[DD-RSH-CAM with spin-orbit coupling] matlockite ClFPb: computed band gap = 5.10 eV; vs expt.: optical gap 4.59 eV (single crystal, transmission edge)
[r²SCAN] KSbSe2 (R-3m) (remark: without LO-TO splitting): highest zone-center phonon = 182 cm⁻¹
[HSE] rhombohedral RbSe2Y (R-3m): computed band gap = 2.77 eV
[strained cells' stresses (r2SCAN+rVV10)] trigonal BiBr6Cs2Li (P-3m1), temperature: 300, bands: hse06, carriers: holes, doping: 19: longitudinal modulus, as AMSET was given it = 23 GPa
[r²SCAN] BaHf(BO3)2 (R-3), temperature: 300: lattice thermal conductivity in its best direction at 300 K by the Boltzmann equation in r2SCAN = 2.46 W/(m K), lattice thermal conductivity in its worst direction at 300 K by the Boltzmann equation in r2SCAN = 1.29 W/(m K), ratio of the best direction's lattice thermal conductivity to the worst's at 300 K by the Boltzmann equation in r2SCAN = 1.90, mean lattice thermal conductivity with one isotope of each element at 300 K by the Boltzmann equation in r2SCAN = 2.10 W/(m K), mean width of the phonons, as a share of their frequency, in r2SCAN at 300 K = 4.8 %, free path beyond which half of the heat is carried at 300 K by the Boltzmann equation in r2SCAN = 4.4 nm
[strained cells' stresses (r2SCAN)] La2AsH3 (P-3m1), temperature: 300, bands: hse06, carriers: holes, doping: 19: longitudinal modulus, as AMSET was given it = 131 GPa
[r2SCAN+rVV10] monoclinic IRhTe (C2/m): density-of-states mass of the electrons = 1.09 mₑ, electron mass in the lightest direction = 0.32 mₑ, electron mass in the heaviest direction = 0.62 mₑ, electrons' distance to the next band at their edge = 0.50 eV, density-of-states mass of the holes = 3.30 mₑ, hole mass in the lightest direction = 1.15 mₑ
[r2SCAN+rVV10] monoclinic BrCdNO3 (Cc): density = 3.98 g/cm³, cohesive energy = 3.38 eV/atom